DFT results

* In2GaAlP3Sb (Cm): PET-OMAD-S (machine-learned potential) formation energy -0.22 eV per atom
* BaAlSiN$_{3}$ (P2$_{1}$): r²SCAN+rVV10 formation energy -1.47 eV per atom
* Pd3Nb2O8 (P-1): PBEsol formation energy -1.52 eV per atom
* Ti$_{2}$Ag (I4/mmm): vdW-DF-cx formation energy -0.08 eV per atom [measured: formation enthalpy -6.901 kJ/mol (powder, direct synthesis calorimetry)]
* Ir$_{2}$CuAl$_{6}$ (P$\bar{3}$m1): r²SCAN formation energy -0.58 eV per atom
* In4PAs2Sb (P-42m): PET-OMAD-S (machine-learned potential) formation energy -0.15 eV per atom
* ordered In$_{0.75}$Ga$_{0.25}$P (P$\bar{4}$3m): PBEsol formation energy -0.24 eV per atom
* Ga$_{3}$InAs$_{2}$Sb$_{2}$ (Pmm2): LDA formation energy -0.18 eV per atom
* In$_{6}$NP$_{2}$As$_{3}$ (P3m1): LDA (remark: doubtful: it includes the strain energy of another functional's geometry) formation energy -0.09 eV per atom
* In$_{2}$GaAlP$_{3}$As (Cm): MACE-MPA-0 (machine-learned potential) formation energy -0.35 eV per atom
* Li$_{2}$Ga$_{2}$S$_{3}$Se (C2): PET-OMat-S+D3(BJ) (machine-learned potential) formation energy -1.08 eV per atom
* Ca$_{2}$ZnNSb (P4/mmm): HSE06 formation energy -0.77 eV per atom
* Cs$_{2}$LiCdF$_{6}$ (I4/mmm): SevenNet-0 (machine-learned potential) formation energy -2.34 eV per atom
* HfCuNi3Zn (R3m): LDA (remark: doubtful: it includes the strain energy of another functional's geometry) formation energy -0.37 eV per atom
* BaSrSi (F$\bar{4}$3m): MS-PBEl formation energy -0.32 eV per atom
* La$_{2}$CdCu (P4/mmm): PET-OMat-S (machine-learned potential) formation energy -0.24 eV per atom
* Rb$_{2}$HfBr$_{6}$ (Fm$\bar{3}$m): r²SCAN formation energy -2.00 eV per atom
* WPtCu (P4/nmm): r²SCAN formation energy -0.15 eV per atom
* Sr2ZrSnO6 (Pm): r²SCAN formation energy -2.87 eV per atom
* TaTiN (P-3m1): r²SCAN formation energy -1.22 eV per atom
* Li$_{4}$AgAu$_{3}$S$_{4}$ (C2/m): SevenNet-l3i5 (machine-learned potential) formation energy -0.73 eV per atom
* CdZn$_{4}$Se$_{2}$Te$_{3}$ (R3m): r²SCAN formation energy -0.65 eV per atom
* Mg$_{6}$Cu$_{2}$Pd (P$\bar{3}$m1): HSE06 (remark: doubtful: it includes the strain energy of another functional's geometry) formation energy -0.21 eV per atom
* Cd5STe4 (R3m): rVV10 formation energy -0.42 eV per atom